Calculated properties

ordered Sc0.6Al0.4N (R-3m), +1.2% biaxial strain in the (0001) plane by PET-OMAD-S+D3(BJ) (machine-learned potential) -> average volume per atom 10 Å³ per atom
lanthanum niobate (Cmmm) by SevenNet-0 (machine-learned potential) -> average volume per atom 15 Å³ per atom [experiment: LaNbO4 (C2/c): volume 13.95 Å³/atom (diffraction)]